First-principles data

2H-tantalum disulphide, biaxial ε∥ = +3%, (0001) plane by rVV10 → volume 20.7 Å³ per atom [expt.: unstrained TaS2 (P63/mmc): volume 19.18 Å³/atom (diffraction)]
LiCa2NSe [P4/mmm] by PBEsol+D3 → calculated minimum vertical band gap 0.762 eV
LaMn2AlGaC [P4mm] by PBEsol+DMFT → calculated Eg 0.00 eV
ScPtNiCu [Pmmm] by LDA → electronic density of states near the Fermi level (within about 0.2 eV) 0.230 states/eV per atom, average electron speed at the Fermi level 3.693 10⁵ m/s
potassium tetrathiophosphate [I-43m] by PET-MAD-S 1.6+D3(BJ) (machine-learned potential) → formation enthalpy -1.24 eV/atom
RbAgSe [P4/nmm] by PBEsol (remark: without LO-TO splitting) → maximum zone-center phonon frequency (no LO-TO splitting) 138 cm^-1
SrFeCoSi2 [I-4m2], +2.25% biaxial strain in (001), no Poisson relaxation by LDA → electronic density of states near the Fermi level (within about 0.2 eV) 0.577 states/eV per atom
PdSnS4 [C2/m] by rev-vdW-DF2 → minimum optical phonon frequency ω_min at the Γ point (imaginary modes negative) 106.0 cm^-1
Cd6ZnS7 [R3m] by PET-MAD-S 1.6 (machine-learned potential) → formation enthalpy -0.84 eV/atom
AgAuAl2O4 [P-6m2] by PET-OMat-S (machine-learned potential) → c44 32.37 GPa, Hill-averaged Poisson ratio 0.308
Al6As5Sb [P-4m2], at 3 GPa by PBEsol → volume 23.0 Å³ per atom
SrNiCuGa [R3m] by AM05 → formation enthalpy -0.27 eV/atom
Mo3TiC4 [Cmmm] by HSE06 → electronic density of states near the Fermi level (within about 0.2 eV) 0.407 states/eV per atom
TiZr2Mo [Fm-3m] by PBEsol → incompressibility 131 GPa
HfRhPtMg [I-4m2] by LDA (VWN) → electronic density of states near the Fermi level (within about 0.2 eV) 0.334 states/eV per atom, average electron speed at the Fermi level 6.241 10⁵ m/s
Zn7S3Te4 [Imm2] by HSE06 → formation enthalpy -0.72 eV/atom
NiPdCu8In2 [Immm] by r2SCAN → mean separation ⟨d⟩ between nickel and its 14 closest neighbors 2.678 Å
elemental fluorine [Cmce], P = 3 GPa by rVV10 → minimum optical phonon frequency ω_min at the Γ point (imaginary modes negative) 57.84 cm^-1
Nb5In [P4/mmm], +3.6% biaxial strain in the (001) plane by TM → electronic density of states near the Fermi level (within about 0.2 eV) 0.770 states/eV per atom, strain energy 35.89 meV atom⁻¹, average in-plane normal stress (+ tensile, − compressive) 8.852 GPa
Ti2InN [P63/mmc] by SG4 → volume 14.0 Å³ per atom
half-Heusler NbIrGe [F-43m], +3% uniaxial strain parallel to [111] by r2SCAN → cell length a 6.015 Å, theoretical density 10.93 g/cm^3, average nearest-neighbor distance ⟨dNN⟩ 2.591 Å, minimum first-shell distance around Ge 2.591 Å, maximum distance from Ge to its first-shell neighbors 2.644 Å, strain averaged over the two transverse directions -0.836 %
Cu2PbGe3As6 [P1] by optB86b-vdW (remark: doubtful: it includes the strain energy of another functional's geometry) → formation energy referenced to the Cc phases of CuGe2As3 and CuPb2As3 9.843 meV atom⁻¹
HgCdSe2 [Pmc21] by AM05 → formation enthalpy -0.43 eV/atom
TiIrZnAl [F-43m] by r2SCAN+D3(BJ)-ATM → electron band mass 1.30 m_e